r²SCAN run on 2H-CuYO2 finished: bulk modulus = 128 GPa
r²SCAN run on cadmium zirconate (CdZrO3) [R3c, #161] finished: shear modulus = 71 GPa, Young's modulus = 189 GPa
r²SCAN+D4 run on cadmium chloride hydroxide (Cd(OH)Cl) [P63mc, #186] finished: volume = 14.8 Å³ per atom [experiment: volume = 14.87 Å³/atom (diffraction)]
r²SCAN run on Sn3TeSe5 [P31m, #157] finished: electronic permittivity by r2SCAN = 10.49
HSE run on CaSnO3 [R-3] finished: volume = 13.3 Å³ per atom [experiment: volume = 13.29 Å³/atom (diffraction)]
r²SCAN+rVV10 with independent particles and r²SCAN+rVV10's gap run on bismuth telluride iodide (BiTeI) [P3m1, #156] finished: electronic permittivity by independent particles = 11.94, spread of the onset of absorption between polarisations = 0.04 eV [experiment: electronic permittivity = 19 (in the basal plane)]
DD-RSH-CAM with spin-orbit coupling run on RbNaS (rubidium sodium sulfide) [P4/nmm, #129] finished: calculated excess of the least direct gap over the band gap by DD-RSH-CAM = 0.08 eV
r²SCAN with independent particles and HSE06's gap run on B4P4N4Se3 [Cm, #8] finished: electronic permittivity by independent particles = 4.24, Abbe number = 15.6, spread of the onset of absorption between polarisations = 0.26 eV, limiting solar efficiency of a film 500 nm thick = 2.6 %, absorption coefficient at 589 nm = 0.00 per μm
r²SCAN run on TaBC2 [R-3m, #166] finished: formation energy = 0.17 eV per atom
r²SCAN+U+rVV10 run on HgMnBr4 (mercury manganese bromide) [R-3m, #166] finished: calculated band gap = 2.40 eV
r²SCAN run on LiNaAs2S4 [Pc, #7] finished: net magnetic moment = 0.00 μB per atom
HSE run on Pa2SnO6 (protactinium tin oxide) [P-31m, #162] finished: calculated least direct gap = 3.37 eV
r²SCAN+rVV10 run on ReAlSi [Cm] finished: hole mass in the heaviest direction = 19.67 mₑ, holes' distance to the next band at their edge = 1.00 eV, electrons' least distance to the next band, among the states near their edge = 0.93 eV, holes' least distance to the next band, among the states near their edge = 0.90 eV, mean mass of the heavier carrier = 0.51 mₑ, contrast between the electrons' and the holes' directions = 35.8
r²SCAN run on LiNaTeO4 [P2/m, #10] finished: volume = 12.6 Å³ per atom
derived from perturbation theory for the dielectric response (r²SCAN) run on Sn3KSbTe5 [R3m, #160] finished: largest principal refractive index = 5.70, mean Born charge of Sb = 7.88 e
PET-OMat, Reuss's bound at 300 K, on a structure that the potential relaxed and DFT didn't run on Li4UO5 (lithium uranium oxide) [I4/m, #87] finished: Reuss bulk modulus at 300 K by a learned potential = 64.6 GPa